Simulation summary

In experiments on K2OsBr6 (Fm-3m), a = 10.3 Å (K2PtCl6 type). Within DFT-PBEsol, cubic K₂OsBr₆ is found to have a cell length a of 10.21 Å, a density ρ of 4.671 g/cm^3, an average nearest-neighbor distance of 2.727 Å, a shortest Br–X distance (X in the first shell) of 2.475 Å and a largest Br–ligand distance in the first coordination shell of 2.475 Å.
GaAl₄P₅ (space group #8) (-1% (001) biaxial strain) was studied in GFN1-xTB (tight binding), where its E_strained − E_unstrained equals 1.700 meV/atom and its average in-plane normal stress (+ tensile, − compressive) equals -1.274 GPa.
Within DFT-PBEsol, MnFeNi (space group #44) (+1.2% (001) biaxial strain) (remark: doubtful: the average over energy may be far from the value at the Fermi level itself, and can even change the other way) is found to have an electronic density of states near the Fermi level (within about 0.2 eV) of 1.491 states/eV per atom.
Within DFT (LDA), CoCu2 (space group Fm-3m) is found to have an electronic density of states near the Fermi level (within about 0.2 eV) of 1.799 states/eV per atom, a Fermi-surface average of vF of 1.421 10⁵ m/s, a spin polarization P close to the Fermi level of -74.78 % and a largest local spin magnetic moment μ_spin of 1.239 μB.
SrMg₂N₂ (space group #99) (-1.5% [100] uniaxial strain, lateral dimensions fixed) was studied in TPSS, where its hole effective mass (harmonic mean over directions) equals 1.179 m_e.
InGaAlN3 (space group P3m1) was studied in DFT-PBE, where its G_VRH equals 81.32 GPa, its E_Hill equals 207.7 GPa, its C11 equals 282.1 GPa, its C12 equals 94.07 GPa and its C13 equals 76.59 GPa.
Ta₂NbMoP₄ (space group #156) was studied in WC, where its electronic density of states near the Fermi level (within about 0.2 eV) equals 0.318 states/eV per atom.
Within DFT-PBE, AlSn2VO8 (space group I-4) is found to have a hole effective mass (harmonic mean over directions) of 4.808 m_e.
Within DFT-PBE, TiCo6Ge3Si3 (space group P3m1) (-1% biaxial strain in the (0001) plane) is found to have a (0001) out-of-plane strain of 0.576 %.
Within HSEsol, CrRu4NbN6 (space group P-3m1) is found to have a largest local spin magnetic moment μ_spin of 2.942 μB.
PtCoNiSi₆ (space group #107) was studied in MACE-MPA-0 (machine-learned potential), where its bulk modulus B0 equals 160 GPa.
As measured, Ni0.5Pt0.5 (alloy, Fm-3m) has a saturation moment per atom of 0.22 μB (average moment per atom). Within DFT (LDA), NiPt (space group #166) is found to have a net magnetic moment μ of 0.4 μB per atom.
Within DFT-PBEsol, GaAl2As3 (space group I-4m2) (-1% uniaxial strain along [001]) is found to have a cell length a of 4.029 Å, a lattice parameter c of 16.84 Å, a density ρ of 4.234 g/cm^3, an average nearest-neighbor distance of 2.454 Å, a shortest Al–X distance (X in the first shell) of 2.454 Å and a largest Al–ligand distance in the first coordination shell of 2.456 Å.
ZrTi2Ni2Si3 (space group Pm) was studied in vdW-DF, where its electronic density of states near the Fermi level (within about 0.2 eV) equals 1.040 states/eV per atom.
Within TPSS, SnGe₂SeTe₂ (space group #164) is found to have an electronic density of states near the Fermi level (within about 0.2 eV) of 0.017 states/eV per atom.
Within DFT-PBE, Pb₂PH (space group #156) is found to have a volume per atom of 25 Å³/atom.
Within SevenNet-l3i5 (machine-learned potential), GeZnSi₂O₆ (space group #146) (remark: doubtful: it relaxed to a cell whose proportions differ from the given one's by over 8%) is found to have a bulk modulus B0 of 38 GPa.
Within LDA+U, Ba₂ZrTiO₆ (space group #38) (under uniaxial strain of +1% in the [100] direction) is found to have a calculated lowest direct bandgap of 3.219 eV.
V2WTi (space group Fm-3m) was studied in PET-OMat-S (machine-learned potential), where its G_VRH equals 32.88 GPa, its E_Hill equals 92.76 GPa, its C11 equals 232.4 GPa, its C12 equals 142.8 GPa, its C44 equals 26.67 GPa and its Poisson's ratio from the Hill-averaged bulk and shear moduli equals 0.410.
In4NP2As (space group R3m) was studied in PET-OMat-S (machine-learned potential), where its volume per atom equals 24 Å³/atom.
Pd₅PbSi (space group #160) was studied in DFT-PBE, where its density ρ equals 10.60 g/cm^3, its average nearest-neighbor distance equals 2.556 Å, its cell length a equals 4.353 Å, its lattice parameter c equals 21.99 Å and its Si-site bond length averaged over the 11 nearest neighbours equals 2.701 Å.
TiC (space group Fm-3m) (on the lattice of HfC) was studied in revPBE, where its electronic density of states near the Fermi level (within about 0.2 eV) equals 0.176 states/eV per atom and its Fermi-surface average of vF equals 5.356 10⁵ m/s.
NbCrSe₂ (space group #187) ((101̄0) in-plane biaxial strain of +2%, no out-of-plane cell relaxation) was studied in DFT-PBEsol (remark: not the ground state), where its spin polarization P close to the Fermi level equals 36.25 % and its average in-plane normal stress (+ tensile, − compressive) equals 4.468 GPa.
W₃MoCrN₅ (space group #156) (under uniaxial strain of +0.5% in the [0001] direction) was studied in DFT-PBEsol, where its volume per atom equals 10 Å³/atom.